RPBE run on indium aluminum antimonide InAl2Sb3 (I-4m2, No. 119) finished: volume = 32.8 Å³ per atom
HSE06 run on wurtzite gallium monoarsenide, (0001) plane strained biaxially by +1.5% finished: theoretical smallest direct gap = 1.148 eV [measured: unstrained GaAs (zincblende, F-43m): band gap 1.42 eV (300 K, spectroscopic ellipsometry)]
rSCAN run on MoAsBr (P-6m2) finished: density of states within about 0.2 eV of the Fermi level = 0.881 states/eV per atom
PBEsol run on titanium niobium vanadium sulfide Ti2NbVS8 (Pmmm, No. 47) finished: density = 3.679 g/cm³, mean distance to the nearest neighbour = 2.343 Å, lattice constant a = 3.269 Å, lattice constant b = 8.237 Å, lattice constant c = 8.313 Å, mean distance from the S site to its 3 nearest neighbours = 2.382 Å